ZnS (space group P3m1), -2.4% biaxial strain in the (0001) plane / MACE-MPA-0 (machine-learned potential) / strain energy per atom: 11.42 meV/atom / average of the two in-plane principal stresses (tension taken as positive): -3.914 GPa
DyNbS4 (space group No. 119), at 3 GPa / DFT (PBEsol) / total magnetic moment per atom: 0.84 Bohr magnetons per atom
Al4Ga3As7 (space group No. 160), ordered R3m structure with 43% unlike-atom pairs / DFT (PBE) / ρ_calc: 4.224 g/cm^3 / avg. NN distance rNN: 2.483 angstrom / lattice parameter a: 4.059 angstrom / c-axis length: 69.56 angstrom
ordered Si0.5Sn0.5 (space group No. 156) / DFT-LDA / V/N: 26.2 A^3/atom
Cd2Zn3SeTe4 (space group No. 160) / rev-vdW-DF2 / V/N: 30.8 A^3/atom
PbSnSTe (space group No. 160), -1.2% equibiaxial strain in (0001) / DFT (PBEsol) / strain energy per atom: 1.918 meV/atom / average of the two in-plane principal stresses (tension taken as positive): -0.886 GPa
CoIn2TiO6 (space group No. 187) / DFT-LDA (remark: doubtful) / maximum atom-resolved spin moment: 0.796 μ_B
Na5Sr2As3 (space group No. 139) / DFT-LDA (remark: doubtful: it includes the strain energy of another functional's geometry) / formation energy from the elements: -0.59 eV atom⁻¹
Ti7Cu3Al4 (space group No. 99) / MACE-MPA-0 (machine-learned potential) / lowest zone-center optical phonon frequency (negative if imaginary): 52.79 cm^-1
HfZr2N3 (space group P2/m), +1.5% biaxial strain in the (001) plane / DFT (PBEsol) / N(E) within ~0.4 eV of EF: 0.330 states/eV per atom
GaY2N3 (space group No. 156) / DFT-LDA / electron effective mass m*: 0.28 mₑ
Rh2CdSn (space group No. 225), at 7.5 GPa / DFT (PBEsol) / lattice parameter a: 6.284 angstrom / ρ_calc: 11.70 g/cm^3 / avg. NN distance rNN: 2.721 angstrom / shortest bond length from Rh to its first coordination sphere: 2.721 angstrom / largest Rh–ligand distance in the first coordination shell: 2.721 angstrom / volumetric change: -3.738 %
SnO (space group Cmce) / DFT-LDA (remark: doubtful: it includes the strain energy of another functional's geometry) / formation energy from the elements: -1.39 eV atom⁻¹; vs observed: SnO (P4/nmm): formation enthalpy -280.7 kJ/mol (298 K)
BaMnO3 (space group P63mc), spins ferromagnetic / PBEsol+U / maximum atom-resolved spin moment: 2.650 μ_B; vs observed: BaMnO3 (hexagonal, P63/mmc): ordered moment 3 μB (for Mn, 1.8 K)
AlN / DFT (PBE) / Hill shear modulus: 121.4 GPa / Hill-averaged Young's modulus: 301.5 GPa / single-crystal elastic constant C11: 375.3 GPa / single-crystal elastic constant C12: 127.8 GPa / single-crystal elastic constant C13: 97.58 GPa; vs observed: shear modulus 135 GPa (isotropic average of measured elastic constants), Young's modulus 350 GPa (hexagonal, ceramic, approximate), C11 410 GPa, C12 140 GPa (wurtzite, 300 K), C13 99 GPa
YGa2 (space group No. 191), uniaxially strained by +3% along [0001] / DFT (r2SCAN) (remark: doubtful: differences from other cells or methods may come from unequal k-meshes, smearings or other settings; without LO-TO splitting) / highest-frequency Γ mode without LO–TO splitting: 276 cm^-1